First-principles data

Stillinger-Weber (force field) gives greenockite (CdS) (at 1 GPa) a mean atomic volume of 24 Å³ per atom. In experiments on CdS (P63mc) at ambient pressure, the volume is 25.12 Å³/atom (diffraction).
GGA-PBEsol predicts that D022 NbAl₃ [I4/mmm, No. 139] (+1% uniaxial strain along [110]) has a mean atomic volume of 16 Å³ per atom.
MEAM (force field) predicts that rock-salt TiN (+2% uniaxial strain along [111]) has a mean atomic volume of 10 Å³ per atom. In the lab, unstrained TiN (Fm-3m) shows a volume of 9.51 Å³/atom (diffraction).
GGA-PBEsol predicts that spinel Mg₂SiO₄ (at 5 GPa) has a mean atomic volume of 9 Å³ per atom. Experiment gives Mg2SiO4 (Fd-3m) at ambient pressure a volume of 9.36 Å³/atom (diffraction).
GGA-PBEsol predicts that Nb₂C [P3̄m1, No. 164] has a mean atomic volume of 14 Å³ per atom.
GGA-PBE predicts that corundum-type Ga₂O₃ (at 12 GPa) has a mean atomic volume of 10 Å³ per atom. Measurements on Ga2O3 (C2/m) at ambient pressure find a volume of 10.44 Å³/atom (273 K, diffraction).
revPBE gives ScInN2 [R-3m] a mean atomic volume of 12 Å³ per atom.
GGA-PBEsol gives MgPd₃ [I4/mmm, No. 139] a mean atomic volume of 15 Å³ per atom.
PET-OMAD-S (machine-learned potential) predicts that LiGaS2 [I-42d] has a mean atomic volume of 20 Å³ per atom. In experiments on LiGaS2 (Pna21), the volume is 19.90 Å³/atom (diffraction).
MACE-MPA-0+D3(BJ) (machine-learned potential) predicts that perovskite KVF₃ (remark: not the ground state) has a mean atomic volume of 15 Å³ per atom. When it is measured, the volume is 14.10 Å³/atom (diffraction).
PBE+D3(BJ) predicts that AlB₃N₄ [P4̄m2, No. 115] (-2.25% biaxial strain in the (100) plane) has a mean atomic volume of 7 Å³ per atom.
GFN1-xTB (tight binding) predicts that zinc-blende AlAs [F4̄3m, No. 216] (at 2 GPa) has a mean atomic volume of 21 Å³ per atom. In the lab, AlAs (F-43m) at ambient pressure shows a volume of 22.67 Å³/atom (diffraction).